First-principles data

With r2SCAN+U, we obtain for NiMnTeO<sub>6</sub> (P-42<sub>1</sub>m) a formation energy of -1.40 eV atom⁻¹.

With r2SCAN, we obtain for ScMg<sub>5</sub>Au<sub>4</sub> (R-3m) a formation energy of -0.59 eV atom⁻¹.

Calculations on LiCu<sub>2</sub>SnS<sub>4</sub> (I-42m) with r2SCAN yield a formation energy of -0.62 eV atom⁻¹.

With HSE06, we obtain for LuCoTeO<sub>6</sub> (P312) a formation energy of -1.91 eV atom⁻¹.

With r2SCAN+U, we obtain for SrCu<sub>2</sub>FeO<sub>4</sub> (P4<sub>2</sub>/mmc) a formation energy of -1.51 eV atom⁻¹.

Calculations on Ba<sub>2</sub>Rh<sub>4</sub>GaSn (P-3m1) with r2SCAN+rVV10 yield a formation energy of -0.48 eV atom⁻¹.

With r2SCAN, we obtain for ScPaF8 (P4/mcc) a formation energy of -4.07 eV atom⁻¹.

With r2SCAN+rVV10, we obtain for Li2MnF5 (P-1) a formation energy of -3.00 eV atom⁻¹.

With r2SCAN, we obtain for Sc4N2S3 (C2/m) a formation energy of -2.15 eV atom⁻¹.

With r2SCAN, we obtain for Sm3SnN (Pm-3m) a formation energy of -1.15 eV atom⁻¹.

With r2SCAN, we obtain for orthorhombic perovskite CsEuBr<sub>3</sub> a formation energy of -2.24 eV atom⁻¹.

Calculations on Na<sub>2</sub>S (P6<sub>3</sub>/mmc) with r2SCAN yield a formation energy of -1.18 eV atom⁻¹. When Na2S (cubic, Fm-3m) is measured, the formation enthalpy is -372 kJ/mol (298 K).

With r2SCAN, we obtain for ThNiSb (P-62m) a formation energy of -0.67 eV atom⁻¹.

Calculations on YMg3NiSi2 (P4/nmm) with PBE yield a formation energy of -0.42 eV atom⁻¹.

Calculations on Os<sub>3</sub>Al<sub>2</sub>Ge<sub>3</sub> (P-4n2) with r2SCAN yield a formation energy of -0.20 eV atom⁻¹.

Calculations on BaHfN<sub>2</sub> (I-42d) with PBE yield a formation energy of -1.26 eV atom⁻¹.

Calculations on Re<sub>3</sub>SbS<sub>3</sub> (R-3) with r2SCAN yield a formation energy of -0.36 eV atom⁻¹.

With r2SCAN, we obtain for MgI<sub>2</sub>O<sub>8</sub> (P2) a formation energy of -0.61 eV atom⁻¹.

Calculations on NiAg<sub>7</sub>OF (P-3m1) with r2SCAN yield a formation energy of -0.45 eV atom⁻¹.

With HSE06, we obtain for Li<sub>7</sub>N<sub>2</sub>Cl (P-3m1) a formation energy of -0.60 eV atom⁻¹.

With r2SCAN, we obtain for Sr<sub>2</sub>As<sub>2</sub>O<sub>2</sub>Se<sub>3</sub> (C2/c) a formation energy of -1.61 eV atom⁻¹.

Calculations on Zn<sub>3</sub>VSiN<sub>5</sub> (P2<sub>1</sub>) with r2SCAN yield a formation energy of -0.73 eV atom⁻¹.

With r2SCAN, we obtain for RbPO<sub>3</sub> (P2<sub>1</sub>/c) a formation energy of -2.45 eV atom⁻¹. When it is measured, the formation enthalpy is -1237 kJ/mol (298.15 K, National Bureau of Standards evaluation of decomposition pressures).

With PBE, we obtain for Pd3Pb2S2 (Imma) a formation energy of -0.40 eV atom⁻¹.